When CO2 (P42/mnm) is calculated with LDA, the volume is 11 Å³/atom. Experiment gives CO2 (Pa-3) a volume of 14.82 Å³/atom (150 K, diffraction).